{"formula": "IrMn7", "sg": "Fm-3m, #225", "xc": "optB88-vdW", "magnetic moment [μB per atom]": 0.24}
{"formula": "CsAlS2", "sg": "C2/c, #15", "case": "uniaxial [010] strain of -0.75%", "xc": "GGA-PBEsol", "electron effective mass [electron masses]": 0.32}
{"formula": "pyrite-type platinic oxide", "xc": "GGA-PBEsol", "volume [Å³ per atom]": 9.9}
{"formula": "tetragonal Fe2B", "sg": "I4/mcm", "experiment": "volume 9.24 Å³/atom (diffraction)", "xc": "GGA-PBEsol", "volume [Å³ per atom]": 8.7}
{"formula": "CdSnCl6", "sg": "P312", "xc": "MACE-MPA-0 (machine-learned potential)", "volume [Å³ per atom]": 26.2}
{"formula": "Au5SnSb", "sg": "P4/mmm", "xc": "r²SCAN", "volume [Å³ per atom]": 20.7}
{"formula": "WSnPt2S8", "sg": "C2/m", "xc": "GGA-PBEsol", "volume [Å³ per atom]": 21.3}
{"formula": "Al4ZrTiO10", "sg": "Amm2", "xc": "LDA", "remark": "doubtful: it includes the strain energy of another functional's geometry", "formation energy [eV per atom]": -3.48}
{"formula": "Hf3TaSn2", "sg": "P-3m1, #164", "xc": "PET-OMAD-S (machine-learned potential)", "lowest optical phonon at the zone centre (negative if imaginary) [cm⁻¹]": 59.11}
{"formula": "IrMgIn3", "sg": "Pm-3m, #221", "xc": "r²SCAN", "density of states within about 0.2 eV of the Fermi level [states/eV per atom]": 0.412}
{"formula": "Mn2Fe2Pd3", "sg": "Imm2, #44", "case": "strained +6.75% in shear between [100] and [010]", "xc": "HSE06", "density of states within about 0.2 eV of the Fermi level [states/eV per atom]": 0.296, "spin polarisation near the Fermi level [%]": -30.59, "largest spin moment on one atom [μB]": 3.869}
{"formula": "Hg3SeTe2", "sg": "I-4m2, #119", "case": "strained +3.6% in shear between [100] and [001]", "xc": "PET-OMAD-S+D3(BJ) (machine-learned potential)", "energy relative to the unstrained cell [meV/atom]": 2.222, "shear stress [GPa]": 0.626}
{"formula": "Hf3FeRh2", "sg": "P4/mmm, #123", "xc": "r²SCAN", "theoretical band gap [eV]": 0.00}
{"formula": "LaIrPtSi2", "sg": "P4/nmm, #129", "xc": "SevenNet-l3i5 (machine-learned potential)", "lowest optical phonon at the zone centre (negative if imaginary) [cm⁻¹]": 59.88}
{"formula": "Sr2P2O5", "sg": "Immm", "xc": "HSE06", "theoretical smallest direct gap [eV]": 1.377}
{"formula": "cesium tetrafluoromanganate(II)", "sg": "Fmmm, #69", "xc": "GGA-PBEsol", "electron effective mass [electron masses]": 0.43}